Crystal, Symmetry, Case, expt., Theory, Remark, Highest Γ-point phonon frequency [1/cm]
L12 Pt3V, -, -, -, CHGNet 0.3.0 (machine-learned potential), without LO-TO splitting, 130
Al2In2NP3, #38, -3% isotropic strain within the (001) plane, -, r²SCAN, without LO-TO splitting, 600
Ga5AlN2P4, P3m1, -, -, GGA-PBEsol, without LO-TO splitting, 616
PbSiSn3, #160, in the Sn3GeSi lattice, -, r²SCAN, without LO-TO splitting, 364
K2CaCdSb2, P-4m2, -, -, r²SCAN, without LO-TO splitting, 209
Al2AuNiTi2, #187, -, -, PET-OMat-S (machine-learned potential), without LO-TO splitting, 341
BaMg2Cu2, I4/mmm, -0.75% uniaxial strain along [001], -, HSE, without LO-TO splitting, 220
Br2O2SSr4, #12, -, -, r²SCAN, without LO-TO splitting, 486
Ga2Na2STe3, #156, -, -, rVV10, without LO-TO splitting, 327
CaCsH4K, #107, -, -, r²SCAN, without LO-TO splitting, 1138
IrKSe2, #166, -, -, PET-OMat-S+D3(BJ) (machine-learned potential), without LO-TO splitting, 219
Br5FHfRb2, #107, -, -, GGA-PBEsol, without LO-TO splitting, 561
BaSc2O2, I4/mmm, -, -, BLYP, without LO-TO splitting, 511
Pt2RhZn, #25, -, -, SevenNet-0 (machine-learned potential), without LO-TO splitting, 179
GaInV10, #12, -1% isotropic strain within the (100) plane, -, GGA-PBEsol, without LO-TO splitting, 335
AuF6Na, #166, at 1.5 gigapascals, -, HSE, doubtful: two programs disagree under PBEsol; without LO-TO splitting, 645
Ta2WSi6, C222, -, -, HSE, without LO-TO splitting, 441
open-framework silicon (Si24), #63, "ε = +1.6% along [010], all other strain components zero", "unstrained Si (diamond cubic, Fd-3m): highest zone-centre phonon 520 cm⁻¹ (single crystal, micro-Raman)", HSE, without LO-TO splitting, 529
CuIr2Ta, #139, +1.6% isotropic strain within the (001) plane, -, HSE, without LO-TO splitting, 209
L10 PtV, -, +4.5% isotropic strain within the (100) plane, -, PET-OMat-S (machine-learned potential), without LO-TO splitting, 168
Al2Co3Ge2, #71, -, -, r²SCAN, without LO-TO splitting, 390
Pb5SSe3Te, #107, "ε = -2.25% along [001], all other strain components zero", -, PET-OMat-S (machine-learned potential), without LO-TO splitting, 190
Ag2Se4SiZn, #121, in the Ag2ZnSiS4 lattice, -, GGA-PBEsol, without LO-TO splitting, 476
FePtCu2, P4mm, -, -, EAM (force field), without LO-TO splitting, 272